Computed values

1. tetragonal BaAg₂GeS₄ (No. 121), ε_biax = +2% in the (001) plane: HSE06@PBE computed Eg 1.40 eV [experiment: unstrained BaAg2GeS4 (tetragonal, I-42m): band gap = 2.02 eV]
2. monoclinic ordered CdS₀.₅Se₀.₂₅Te₀.₂₅ (No. 6), at 1 gigapascals: GGA-PBEsol average volume per atom 27.3 Å³ per atom
3. monoclinic Pd₃Fe (No. 12): GGA-PBEsol total magnetic moment per atom 1.00 Bohr magnetons per atom [experiment: Pd3Fe (Cu3Au type, Pm-3m): saturation moment per atom = 1.09 μB (0 K, ordered state)]
4. hexagonal ReSTe (No. 186): PBE+D3(BJ) formation energy -0.12 eV atom⁻¹
5. Na3VO4 (I-42m): r²SCAN computed lowest direct bandgap 4.508 eV
6. monoclinic Sr₂MgB₂O₆ (No. 12), ε_biax = +1.5% in the (010) plane: GGA-PBE average volume per atom 12.0 Å³ per atom [experiment: unstrained Sr2MgB2O6 (C2/m): volume = 11.35 Å³/atom (113 K, diffraction)]
7. monoclinic TaVS₅ (No. 6), at 1 gigapascals: GGA-PBEsol density of states N(E) averaged over approximately EF ± 0.2 eV 0.577 states/eV per atom
8. KBe2BO3F2 (R32), at 15 GPa: r²SCAN CBM effective mass 3.43 m_e
9. wurtzite indium(III) phosphide: HSE06@PBE computed lowest direct bandgap 1.299 eV [experiment: InP (P63mc): band gap = 1.42 eV (nanostructure, 300 K, photoluminescence)]
10. monoclinic titanium orthosilicate (TiSiO₄) (No. 5): MACE-MPA-0 (machine-learned potential) average volume per atom 18.4 Å³ per atom
11. orthorhombic MnCrNiO₄ (No. 63): PBE+U total magnetic moment per atom 0.71 Bohr magnetons per atom
12. orthorhombic V₂RuCoSi₂ (No. 31): GGA-PBE computed Eg 0.00 eV
13. tetragonal ordered MgSn₀.₅Si₀.₅N₂ (No. 82), ε_biax = +1% in the (001) plane: GGA-PBEsol unit cell dimension a 4.758 Å, unit cell dimension c 8.671 Å, ρ 4.254 g/cm³, mean nearest-neighbor separation 1.889 Å, shortest N nearest-neighbour distance 1.767 Å, longest N–neighbour distance in the first coordination sphere 1.767 Å
14. orthorhombic ordered Ta₀.₂₅Nb₀.₇₅As₀.₂₅P₀.₇₅ (No. 25): GGA-PBEsol average volume per atom 15.9 Å³ per atom
15. L12 PtFe₃: LDA computed Eg 0.00 eV
16. cubic ordered AlSb₀.₇₅As₀.₂₅ (No. 215): GGA-PBE formation energy -0.23 eV atom⁻¹
17. rhombohedral NiBi₂PbO₆ (No. 146): PBE+U CBM effective mass 1.46 m_e
18. CsBaSb4 (Pm), +0.5% biaxial strain in the (100) plane: revPBE+D3(BJ) average volume per atom 38.3 Å³ per atom
19. monoclinic Sc₂RuFeO₆ (No. 12): r²SCAN density of states N(E) averaged over approximately EF ± 0.2 eV 0.255 states/eV per atom, spin polarization near EF -76.75 %, maximum site-projected spin moment 3.787 μB
20. Pb2HfSnO6 (P4/mmm), at 15 GPa: revTPSS computed Eg 2.52 eV
21. ZnSeO3 (Pbca), +2.25% uniaxial strain along [100], other dimensions held: GGA-PBEsol strain energy 1.735 meV atom⁻¹, σ (uniaxial, tension positive) 2.132 GPa
22. NiCu9 (P-6m2), +2% uniaxial strain along [11-20]: GGA-PBEsol total magnetic moment per atom 0.00 Bohr magnetons per atom
23. monoclinic Ba₂LaNbO₆ (No. 12), ε_biax = -2% in the (001) plane: GGA-PBEsol (remark: doubtful) reciprocal of the direction-averaged inverse hole effective mass 2.857 m_e
24. tetragonal ordered Hf₀.₇₅Zr₀.₂₅O₂ (No. 115): GGA-PBE CBM effective mass 1.10 m_e
25. monoclinic NaCoSi₂O₆ (No. 15): r²SCAN maximum site-projected spin moment 3.080 μB
26. wurtzite cadmium telluride, ε_biax = -0.8% in the (0001) plane: SevenNet-l3i5+D3(BJ) (machine-learned potential) lowest optical-branch frequency at the BZ center (negative for an imaginary mode) 21.78 1/cm
27. monoclinic Hf₃GeO₈ (No. 10), at 3 gigapascals: LAK reciprocal of the direction-averaged inverse hole effective mass 1.906 m_e
28. rhombohedral AlCu (No. 166): GGA-PBEsol density of states N(E) averaged over approximately EF ± 0.2 eV 0.307 states/eV per atom, mean Fermi speed 9.639 10⁵ m/s, relative total energy (P1̄ phase taken as zero) 115.1 meV atom⁻¹
29. trigonal ordered Ga₀.₅Al₀.₅N (No. 156), ε_biax = -2.4% in the (0001) plane: GGA-PBE computed Eg 2.62 eV
30. NiPt (R-3m): GGA-PBEsol average volume per atom 13.0 Å³ per atom
31. monoclinic ordered AlSe₀.₂₅S₀.₇₅ (No. 6): GGA-PBEsol (remark: without LO-TO splitting) top zone-centre optical mode 482 1/cm
32. cubic Zn₃MnO₄ (No. 221): MACE-MPA-0 (machine-learned potential) elastic Debye temperature θD 447.1 K